DFT results

tetragonal Zn2TiO4, (001)-plane biaxial strain: +0.75%
functional: HSE06
mean atomic volume: 10.9 Å³ per atom
observed: unstrained Zn2TiO4 (P4322): volume = 10.81 Å³/atom (diffraction)